Simulation summary

formula  symmetry  system  functional  remark  result  observed
delafossite CuInO2  R-3m  Ge on the In site, 1 in 7  DFT-PBE  -  energy of substitution 0.7 eV  -
1T-HfSe2  -  free-standing 2D crystal, 4 layers  LDA (VWN)  -  computed Eg 0.2 eV  HfSe2 (P-3m1): band gap = 1.13 eV (n-type)
SnGeSTe  Cm  -  PET-MAD-S 1.6 (machine-learned potential)  -  G_VRH 14.97 GPa; aggregate Young's modulus Y (VRH) 37.06 GPa; ν_VRH 0.238; polycrystalline longitudinal elastic wave velocity vl 2.877 km s⁻¹; polycrystalline shear wave velocity 1.687 km s⁻¹; elastic Debye temperature θD 184.0 K  -
PtAu  P4/mmm  -  PET-OMAD-S (machine-learned potential)  -  atomic volume 16 Å^3/atom  -
(111)-oriented Rh2P surface  Fm-3m  12.7 Å film  PET-OMAD-S (machine-learned potential)  -  surface energy per unit area 1.9 J m⁻²  -
NiCu  P4/nmm  (110) surface, 5.3 Å film  DFT-PBEsol  doubtful  net magnetic moment μ 0.3 μB per atom  -
FeTi2S2Se2  C2/m  (110) surface, 9.7 Å film  DFT-PBEsol  doubtful  density of states at the Fermi level 0.836 states/eV per atom  -
CuSnO2  P4mm  sheet, 3 layers  PBE+D3(BJ)  -  energy of cleavage 0.4 J m⁻²  -
Zr2CN  P4/mmm  -  DFT-r2SCAN  -  bulk modulus B0 248 GPa  -
Sc2TaNbN4O2  Amm2  -  MACE-MPA-0+D3(BJ) (machine-learned potential)  -  ω_max(Γ) of the simulation cell 773.2 cm-1; enthalpy of mixing ΔH_mix from the Cmmm end members ScNbN2O and ScTaN2O 5.288 meV per atom  -
Ru2Co3Si5  P4/mmm  (110) surface, 6.1 Å film  DFT-PBEsol  -  mean nearest-neighbour distance 2.365 Å; height difference between the highest and lowest nuclei in the film 4.165 Å; minimum nearest-neighbour distance 2.246 Å  -
Nb3CN2  C2/m  (100) surface, 14.1 Å film  DFT-PBEsol  -  computed Eg 0.0 eV  -
Sn2AuAg4In5  Cm  -  DFT-PBE  -  average DOS within approximately ±0.4 eV of the Fermi level 0.413 states/eV per atom  -
(001)-oriented orthorhombic MoGe2 surface  -  17.1 Å film  DFT-PBEsol  -  surface energy per unit area 2.4 J m⁻²  -
(010)-oriented La2CdSi surface  Amm2  9.1 Å film  DFT (LDA)  -  work function Φ 3.0 eV  -
ordered Mg0.5Zn0.5O  P3m1  N on the O site (site 6 of 6), 1 in 18  DFT-PBE  doubtful: the moment doesn't fit the electron count, so bands are partly filled on this k-mesh  net spin magnetisation per cell 0.748 μB; maximum site-projected spin moment 0.367 μB  -
ordered In0.5Ga0.5Sb0.25P0.75  Cmm2  -  PBEsol+D3(BJ)-ATM  -  G_VRH 34.19 GPa; aggregate Young's modulus Y (VRH) 88.22 GPa; ω_max(Γ) of the simulation cell 330.7 cm-1; enthalpy of mixing ΔH_mix from the P-43m end members In4SbP3 and Ga4SbP3 19.53 meV per atom; ν_VRH 0.290; Vickers hardness (empirical model) 5.163 GPa  -
K4AgAuSb2  C2/m  neutral Sb-on-Au antisite, 32-atom cell, from the pure elements  MACE-MPA-0 (machine-learned potential)  -  formation enthalpy 0.9 eV  -
ordered Rb0.5Na0.5HO  Pm  Ba on the Rb site, 1 in 6  MACE-MPA-0 (machine-learned potential)  -  energy of substitution -2.3 eV  -
villiaumite (NaF)  -  (001) facet, 11.4 Å film  HSE06@PBE  -  CBM depth below vacuum 0.8 eV  -
YSc2In2N5  I4mm  -  PET-OMat-S (machine-learned potential)  -  G_VRH 104.0 GPa; aggregate Young's modulus Y (VRH) 257.5 GPa; stiffness matrix element C11 320.4 GPa; stiffness matrix element C12 59.50 GPa; stiffness matrix element C13 114.0 GPa; stiffness matrix element C33 257.3 GPa  -
CrCTe  Pmn21  (100) surface, 6.8 Å film  DFT-PBE  -  net magnetic moment μ 0.7 μB per atom  -
(001)-oriented rock-salt HfC surface  Fm-3m  11.6 Å film  DFT-PBEsol  doubtful: it includes the strain energy of another functional's geometry  surface energy per unit area 2.0 J m⁻²  HfC (phase not stated): mean surface energy = 1.825 J/m² (1773 K, multiphase equilibrium)
(100)-oriented LiBeP surface  P4/nmm  9.0 Å film  DFT-r2SCAN  -  computed smallest valence-to-conduction band gap at the same k-point 1.924 eV  -
KLaTi2O6  I-42m  (100) surface, 8.2 Å film  DFT (LDA)  -  IP 6.4 eV  -
RhNiPb4  I422  -  DFT-PBE  -  bulk modulus B0 73 GPa  -
(010)-oriented WPdSi surface  Pnma  7.3 Å film  DFT-PBE  -  work function Φ 4.6 eV  -
ordered Cd0.5Zn0.5S0.5Se0.5  R3m  neutral Cd vacancy, 28-atom cell, from the pure elements  AM05  doubtful: it includes the strain energy of another functional's geometry  formation enthalpy 3.6 eV  -
(110)-oriented Heusler Ni2MnSn surface  -  8.4 Å film  DFT-PBEsol  -  net magnetic moment μ 1.1 μB per atom  -
ordered KCl0.6Br0.4  C2/m  -  PBE+D3(BJ)  -  computed largest Eg near the Fermi energy 4.484 eV; computed E_gap (HOMO-LUMO) 4.484 eV  -
orthorhombic GeS  Pnma  free-standing 2D crystal, 3 layers  PBE0@PBE  -  CBM depth below vacuum 3.0 eV  GeS (Pnma): electron affinity = 4.11 eV (photoemission ionisation energy minus band gap)
ordered Hf0.5Zr0.5GeO4  I-4  neutral Ge vacancy (site 1 of 2), 24-atom cell, from the pure elements  DFT (LDA)  doubtful: it includes the strain energy of another functional's geometry  formation enthalpy 11.4 eV  -